[r2SCAN+rVV10] double perovskite cesium sodium yttrium chloride: heat of formation = -2.54 eV/atom [observed: formation enthalpy -2.5 eV/atom (ideal cryolite (elpasolite), cubic, single crystal, 298 K, solution calorimetry with thermochemical cycle)]
[r2SCAN] monoclinic ordered BeSnAs1.5P0.5 [C2, #5]: heat of formation = -0.26 eV/atom
[r2SCAN] cubic GeV4S8: heat of formation = -1.04 eV/atom
[r2SCAN+rVV10] orthorhombic gallium dichloride [Pnna, #52]: heat of formation = -1.23 eV/atom [observed: formation enthalpy -168.2 kcal/mol for Ga2Cl4]
[r2SCAN] orthorhombic LiNd2HO3 [Immm, #71]: heat of formation = -2.74 eV/atom
[r2SCAN+U] Sr3Cr2Ge3O12 garnet: heat of formation = -2.56 eV/atom
[r2SCAN+U] MgCr2O4 [Cmcm]: heat of formation = -2.52 eV/atom [observed: MgCr2O4 (Fd-3m): formation enthalpy -1784 kJ/mol (298.15 K, assessed experimental thermochemistry)]
[r2SCAN] CaFe2P2 [I4/mmm]: heat of formation = -0.76 eV/atom